Calculated properties

Compound; Symmetry; System; Method; Remark; Result; experiment
InAl2BN4; P-42m; uniaxial [001] strain of +2%; PBE0@PBE; -; computed minimum vertical band gap 3.980 eV; -
defect chalcopyrite CdGa2S4; I-4; -; LDA; -; orientationally averaged effective hole mass (harmonic average) 0.414 m0; hole mass = 0.59 m_e (single crystal, 10 K, analysis of measured exciton spectra)
half-Heusler lithium zinc arsenide; -; 16 GPa; HSE06@PBE; -; computed band gap 1.37 eV; LiZnAs (F-43m) at ambient pressure: band gap = 1.51 eV (300 K, optical absorption edge)
wurtzite aluminum nitride; P6_3mc; -; r2SCAN+rVV10; -; orientationally averaged effective hole mass (harmonic average) 0.680 m0; -
TiNb2N3; P-6m2; -; r²SCAN; -; resistivity ρ at 300 K 57.6 μΩ·cm; -
zinc-blende SiGe; F-43m; -2.4% biaxial strain in the (001) plane, other dimensions held; LDA; without LO-TO splitting; maximum zone-center phonon frequency (no LO-TO splitting) 439 1/cm; Si0.5Ge0.5 (diamond-type random alloy, Fd-3m): highest zone-centre phonon = 490 cm⁻¹ (film, 300 K, Raman scattering)
rutile MgF2; P42/mnm; at 6 GPa; PET-OMat-S (machine-learned potential); -; volume 10.7 Å3/atom; MgF2 (P42/mnm) at ambient pressure: volume = 10.87 Å³/atom (diffraction)
ordered GaP0.75As0.25; P-4m2; -; HSE06@PBE; -; computed minimum vertical band gap 2.198 eV; -